Computed values

| crystal | space group | case | lab value | functional | remark | ω<sub>max</sub>(Γ) [cm⁻¹] |
|---|---|---|---|---|---|---|
| Bi1 Sb1 Se3 | Cm, No. 8 | - | - | PET-MAD-S 1.6+D3(BJ) (machine-learned potential) | without LO-TO splitting | 199 |
| RuAu4 | R-3m | - | - | SevenNet-0 (machine-learned potential) | without LO-TO splitting | 281 |
| Ge1 Mg2 O6 Sn1 | R3, No. 146 | - | - | PBEsol | without LO-TO splitting | 648 |
| Al1 In1 P1 Sb1 | R3m, No. 160 | +2% (0001) biaxial strain, out-of-plane dimension fixed | - | LDA | without LO-TO splitting | 405 |
| Cd1 Na2 Sn1 | P6<sub>3</sub>/mmc, No. 194 | - | - | PET-OMat-S (machine-learned potential) | without LO-TO splitting | 157 |
| Pt1 S2 Se2 Zr1 | - | nanosheet, -0.75% in-plane biaxial strain | - | PBEsol | without LO-TO splitting | 381 |
| hcp Al | - | - | - | PBE | without LO-TO splitting | 309 |
| N3 Ti1 Zr2 | Immm, No. 71 | - | - | PET-OMat-S (machine-learned potential) | without LO-TO splitting | 543 |
| N1 Ti1 | - | uniaxial ε_[001] = +2%, ε<sub>⊥</sub> = 0 | - | GFN1-xTB (tight binding) | without LO-TO splitting | 287 |
| Cd1 Se1 Te1 Zn1 | R3m, No. 160 | +0.5% [1-100] uniaxial strain | - | PBEsol | without LO-TO splitting | 206 |
| B4 N3 P1 | P-6m2, No. 187 | - | - | PBE+D3(BJ) | without LO-TO splitting | 1669 |
| Al6 Mo1 O12 | R-3, No. 148 | - | - | PET-OMat-S+D3(BJ) (machine-learned potential) | without LO-TO splitting | 832 |
| O1 Ru1 S1 | Pmn2<sub>1</sub>, No. 31 | - | - | SevenNet-l3i5 (machine-learned potential) | without LO-TO splitting | 523 |
| Mg1 Te3 | P-42<sub>1</sub>m, No. 113 | -3% (001) biaxial strain, out-of-plane dimension fixed | - | PET-MAD-S 1.6 (machine-learned potential) | without LO-TO splitting | 277 |
| layered lithium cobaltate | - | - | highest zone-centre phonon 595 cm⁻¹ (rhombohedral layered, Raman spectroscopy) | PBE | without LO-TO splitting | 569 |
| Ag1 Bi2 Cu1 Li4 | R3m, No. 160 | - | - | PET-OMat-S (machine-learned potential) | without LO-TO splitting | 323 |
| Al6 As3 P2 Sb1 | Cm, No. 8 | - | - | PET-OMAD-S (machine-learned potential) | without LO-TO splitting | 418 |
| Al1 In1 Sb2 | R3m, No. 160 | shear strain of +2.25% between the [11-20] and [0001] directions | - | PBE+D3 | without LO-TO splitting | 308 |
| BaPbHf2O6 | Amm2 | - | - | SevenNet-0 (machine-learned potential) | without LO-TO splitting | 760 |
| Co1 Hf3 Ni2 P3 | Amm2, No. 38 | - | - | PET-OMat-S (machine-learned potential) | without LO-TO splitting | 377 |
| zinc-blende GaN | - | +1.5% [111] uniaxial strain | unstrained GaN (F-43m): highest zone-centre phonon 552 cm⁻¹ | Stillinger-Weber (force field) | without LO-TO splitting | 862 |
| C1 Si3 | P-4m2, No. 115 | - | - | GFN1-xTB (tight binding) | without LO-TO splitting | 526 |
| BaSnN3 | Pm-3m | - | - | PET-MAD-S 1.6 (machine-learned potential) | without LO-TO splitting | 654 |
| Al2 In1 N4 Sc1 | P-42m, No. 111 | - | - | SevenNet-0 (machine-learned potential) | without LO-TO splitting | 662 |